crystal	space group	case	experiment	method	remark	result
(10-10) WZ indium monophosphide surface	-	10.7 Å film	InP (P63mc): band gap 1.42 eV (nanostructure, 300 K, photoluminescence)	HSE06@PBE	-	theoretical minimum direct band gap 1.784 eV
(010) GeSiN2O surface	Cm, No. 8	6.0 Å film	-	PBE+D3	doubtful: it includes the strain energy of another functional's geometry	surface energy σ 1.91 J/m²
(100) AlFeF5 surface	Immm, No. 71	3.6 Å film	-	SevenNet-l3i5 (machine-learned potential)	-	surface energy σ 0.43 J/m²
(110) FeCo surface	Pm-3m, No. 221	7.8 Å film	-	DFT-LDA	-	surface energy σ 2.81 J/m²
TaTiSi2	Immm, No. 71	Al substitutional on Si (AlSi), under +1% of biaxial strain in the (010) plane (on the ordered crystal's own axes), 1 in 16	-	DFT (PBEsol)	-	DOS near EF (about ±0.4 eV) 0.526 states/eV per atom
(100) SnCuAg2 surface	P21/m, No. 11	14.6 Å film	-	DFT (PBEsol)	-	work function Φ 4.40 eV
stishovite (SiO2)	P42/mnm	(110) surface, 5.9 Å film	SiO2 (amorphous): mean surface energy 0.27 J/m² (surface enthalpy)	DFT-LDA	doubtful: it includes the strain energy of another functional's geometry	surface energy σ 1.32 J/m²
(111) cubic dimagnesium germanide surface	-	3.7 Å film	bulk Mg2Ge (Fm-3m): smallest direct gap 1.64 eV	r2SCAN meta-GGA	-	theoretical minimum direct band gap 1.050 eV
ordered Ge0.2Si0.8	Cm, No. 8	neutral Ge self-interstitial (Ge_{i}), 30-atom cell, Si-rich	-	DFT (PBE)	-	formation energy 3.32 eV
MoWNbSi6	I4mm, No. 107	neutral Mo-on-W antisite (MoW), 36-atom cell, from the pure elements	-	BLYP	doubtful: it includes the strain energy of another functional's geometry	formation energy -0.41 eV
ThCr2Si2-type Ru2BaAs2	-	-	-	DFT (PBEsol)	-	DOS near EF (about ±0.4 eV) 0.407 states/eV per atom
GaAl5SbAs5	Pm	-	-	DFT (PBEsol)	-	mean atomic volume 23.9 Å^3/atom
Cd2AsI	R3m, No. 160	-	-	DFT (PBE)	doubtful: it includes the strain energy of another functional's geometry	formation enthalpy -0.31 eV atom⁻¹
AlScYN3	P3m1, No. 156	-	-	DFT (PBE)	doubtful: it includes the strain energy of another functional's geometry	formation enthalpy -1.44 eV atom⁻¹
Ca3BN3	P4/mmm, No. 123	neutral vacant Ca site (VCa) (6-fold site), 28-atom cell	-	PBE+D4	-	theoretical energy separation between the highest filled and lowest empty states 0.000 eV
NbTaN	P3m1, No. 156	neutral H at an interstitial site (H_{i}), 27-atom cell	-	DFT (PBEsol)	-	largest displacement of a host atom 0.044 Å
RhSi	P21/c	(001) surface, 5.1 Å film	-	MS2	-	work function Φ 4.63 eV
(11-20) PbSiC2 surface	R3m, No. 160	6.8 Å film	-	DFT (PBEsol)	-	surface energy σ 0.52 J/m²
Si6Ge5Sn	P3m1, No. 156	neutral F at an interstitial site (F_{i}), 36-atom cell	-	GFN1-xTB (tight binding)	-	theoretical energy separation between the highest filled and lowest empty states 0.000 eV
HfTi2VO8	Pm	neutral O vacancy (site 6 of 8), 24-atom cell, from the pure elements	-	DFT (PBEsol)	-	formation energy 6.03 eV
HfGeN2O	Cc	(010) surface, 12.5 Å film	-	TPSS	-	theoretical minimum direct band gap 1.970 eV
RbLaO2	R-3m	-	-	HSE06@PBE	-	theoretical band-gap energy 5.01 eV
(111) fcc elemental ruthenium surface	-	13.0 Å film	-	revPBE	doubtful: it includes the strain energy of another functional's geometry	surface energy σ 2.18 J/m²
Cu3Pd	P4/mmm, No. 123	neutral vacant Pd site (VPd), under -2% of biaxial strain in the (001) plane, 32-atom cell	-	r²SCAN+rVV10	-	DOS near EF (about ±0.4 eV) 0.301 states/eV per atom